At the r2SCAN meta-GGA level, Lu2HfO5 (Pnma, No. 62) shows a volume of 13 A^3/atom.
According to r2SCAN meta-GGA, the (013) surface of Pd2RhTe3 (Pnma) has a surface energy γ of 0.5 J/m^2.
According to r2SCAN meta-GGA, CaMgHf2N4 (R-3m, No. 166) has a total magnetic moment per atom of 0.0 μB/atom.
According to r2SCAN+rVV10, a neutral Te-site vacancy in Sr6Mg2As2Te5 (R-3m, No. 166) (Te-rich conditions) has a ΔEf of 4.6 eV.
At the r2SCAN meta-GGA level, Mn4RuSiB2 (I4/mcm, No. 140) shows a bulk modulus of 162 GPa.
At the r2SCAN meta-GGA level, InTaO3 (Pm-3m) shows a volume of 13 A^3/atom.
At the r2SCAN meta-GGA level, a neutral Cu-site vacancy in NiCuAl2 (Fm-3m, No. 225) (Cu-rich conditions) shows a ΔEf of 0.2 eV.
According to r2SCAN meta-GGA, Ba2Y2Si2O9 (P2_1/c, No. 14) has a formation energy of -3.4 eV per atom.
According to an optimally tuned hybrid with spin-orbit coupling, KSnP (R3m) has a computed bandgap of 1.7 eV.
According to a learned potential, on a structure that the potential relaxed and DFT didn't, ScPd2Al2 (P4/mbm, No. 127) has a MLIP-relaxed volume (no DFT relaxation) of 15.91 A^3/atom, a formation energy from a machine-learning potential on its own relaxed structure without DFT relaxation of -0.795 eV per atom and a ML-potential decomposition energy (negative if stable, structure relaxed by the potential and not by DFT) of 127 meV/atom.
According to r2SCAN+rVV10, AgBe2AlO4(10-12) surface (P-3m1, No. 164) has a surface energy γ of 1.8 J/m^2.
According to r2SCAN meta-GGA, NiIn14Ge6S28(001) surface (P-1, No. 2) has a VBM depth below vacuum of 5.5 eV.
According to HSE06 hybrid DFT, NbReO6 (P21/m) has a computed direct band gap of 2.17 eV.
According to r2SCAN meta-GGA, KTeF5 (P4/nmm, No. 129) has a total magnetic moment per atom of 0.0 μB/atom.
According to r2SCAN meta-GGA, Zr4Fe6RuAl (P-3m1) has a formation energy of -0.3 eV per atom.
Experimentally, GeO2 (rutile, P42/mnm) has a band gap of 4.68 eV (10 K, optical absorption). At the r2SCAN meta-GGA level, alpha-cristobalite GeO2 shows a computed bandgap of 4.2 eV.